First-principles data

Experimentally, TiSi (Pnma) has a formation enthalpy of -39.2 kcal/mol (298 K).
Q: What does DFT-r2SCAN give for FeB-type titanium monosilicide (space group Pnma)?
A: The formation energy is -0.80 eV per atom.

Q: What does DFT-r2SCAN give for MgCdTeSe (space group P4/mmm) ((1+1) SL)?
A: The formation energy is -0.81 eV per atom.

Task: estimate the DFT-HSE06 result for SrCaMgH₆ (space group P3m1) ((1+1) SL).
Answer: formation energy -0.45 eV per atom

Q: What does DFT (LDA) give for Cs₂KCu₃AsP (space group R3m) (remark: doubtful: it includes the strain energy of another functional's geometry)?
A: The formation energy is -0.21 eV per atom.

Q: What does r²SCAN+SOC give for La₂Y₂GePTe₂ (space group Cmmm) ((1+1) SL) (remark: doubtful: it includes the strain energy of another functional's geometry)?
A: The formation energy is -1.51 eV per atom.

When KNbO3 (Amm2) is measured, the formation enthalpy is -1336 kJ/mol, or -2.769 eV/atom (orthorhombic perovskite, powder, 298 K, oxide melt solution calorimetry with thermochemical cycle).
Q: What does DFT-r2SCAN give for orthorhombic perovskite potassium metaniobate?
A: The formation energy is -2.83 eV per atom.

Task: estimate the DFT-r2SCAN result for TlCuO2 (space group P63/mmc).
Answer: formation energy -0.68 eV per atom

Task: estimate the DFT-r2SCAN result for WIr2Ga (space group P4/mmm).
Answer: formation energy -0.40 eV per atom

As measured, GeS2 (P21/c) has a formation enthalpy of -125 kJ/mol (at 298 K, by fluorine bomb calorimetry).
Q: What does optB88-vdW give for germanium disulphide (space group I4̄2d) (remark: doubtful: it relaxed to a cell whose proportions differ from the given one's by over 8%)?
A: The formation energy is -0.46 eV per atom.

Q: What does DFT-PBEsol give for HfLi₂Au₂Hg (space group Cm)?
A: The formation energy is -0.35 eV per atom.

Q: What does r²SCAN+SOC give for Ba2Ca2Mg3Cd (space group Fmmm) (1 + 1 superlattice)?
A: The formation energy is -0.08 eV per atom.

Task: estimate the SOGGA result for CuAgIn2Te4 (space group Pm) (2 + 2 superlattice) (remark: doubtful: it includes the strain energy of another functional's geometry).
Answer: formation energy -0.12 eV per atom

When CuAsS (Pnma) is measured, the formation enthalpy is -64.3 kJ/mol (at 298 K, by electromotive force measurements).
Q: What does DFT-PBEsol give for lautite (CuAsS)?
A: The formation energy is -0.19 eV per atom.

Q: What does DFT (LDA) give for Cu₂C₂N₂SeS (space group Pm) ((1+1) SL) (remark: doubtful: it includes the strain energy of another functional's geometry)?
A: The formation energy is 0.23 eV per atom.

Q: What does DFT (LDA) give for Cu₂AlGaTe₄ (space group Pc) ((2+2) SL) (remark: doubtful: it includes the strain energy of another functional's geometry)?
A: The formation energy is -0.17 eV per atom.

Q: What does MS2 give for CsAg₂BrCl₂ (space group Cmcm) (remark: doubtful: it includes the strain energy of another functional's geometry)?
A: The formation energy is -0.96 eV per atom.